First-principles data

[DFT-PBE] ErRu2Ge2 in I4/mmm (remark: 4f moments left out): total magnetic moment per atom = 0.00 Bohr magnetons per atom
[DFT-r2SCAN] NaSi₂BO₆ in P1̄: total magnetic moment per atom = 0.00 Bohr magnetons per atom
[DFT-r2SCAN] cubic double perovskite Ba₂FeMoO₆: total magnetic moment per atom = 0.40 Bohr magnetons per atom [expt.: saturation moment per atom 0.39 μB (powder, 5 K, SQUID magnetometry at 5 T)]
[r2SCAN+rVV10] GeH₄ in P4₂/mcm: total magnetic moment per atom = 0.00 Bohr magnetons per atom
[DFT-r2SCAN] NaWAsO6 in P312: total magnetic moment per atom = 0.00 Bohr magnetons per atom
[DFT-r2SCAN] La2Co2O5 in I-42m: total magnetic moment per atom = 0.00 Bohr magnetons per atom
[r2SCAN+rVV10] Sr₂As₂O₇ in C2/m: total magnetic moment per atom = 0.00 Bohr magnetons per atom
[HSEsol] BaZnSi₂Te₆ in P1: total magnetic moment per atom = 0.00 Bohr magnetons per atom
[r2SCAN+rVV10] Fe₃(OH)Cl₅ in Cm: total magnetic moment per atom = 0.00 Bohr magnetons per atom
[DFT-r2SCAN] Lu₂Ag₂In in P4/mbm: total magnetic moment per atom = 0.00 Bohr magnetons per atom
[DFT-PBE] Rb₂Pt₃S₄ in Fmmm: total magnetic moment per atom = 0.00 Bohr magnetons per atom
[r2SCAN+rVV10] anticotunnite Li₂S: total magnetic moment per atom = 0.00 Bohr magnetons per atom
[DFT-PBE] Mg₂Si in P6̄2m: total magnetic moment per atom = 0.00 Bohr magnetons per atom
[DFT-r2SCAN] Ba₃BeS₄ in I4̄3m: total magnetic moment per atom = 0.00 Bohr magnetons per atom
[DFT-r2SCAN] BeB2O4 in Cc: total magnetic moment per atom = 0.00 Bohr magnetons per atom
[DFT-r2SCAN] RbZnSb in P4/nmm: total magnetic moment per atom = 0.00 Bohr magnetons per atom
[DFT-r2SCAN] Th₃Ni₂PtAl₃ in P6̄2m: total magnetic moment per atom = 0.00 Bohr magnetons per atom
[DFT-PBE] ScFeCo in Imma: total magnetic moment per atom = 0.91 Bohr magnetons per atom
[r2SCANh] KAs₃O₄Cl₂ in P1: total magnetic moment per atom = 0.00 Bohr magnetons per atom
[DFT-r2SCAN] KCo4O8 in P63/mmc (remark: the magnetic order is undecided): total magnetic moment per atom = 0.00 Bohr magnetons per atom
[r2SCAN+D4] C2HPN2 in Cm: total magnetic moment per atom = 0.00 Bohr magnetons per atom
[DFT-r2SCAN] CaSO4 in P213: total magnetic moment per atom = 0.00 Bohr magnetons per atom
[DFT-r2SCAN] Na₂MnN in P4/nmm: total magnetic moment per atom = 0.00 Bohr magnetons per atom
[DFT-r2SCAN] Fe₃NiBeSi₃ in R3: total magnetic moment per atom = 0.52 Bohr magnetons per atom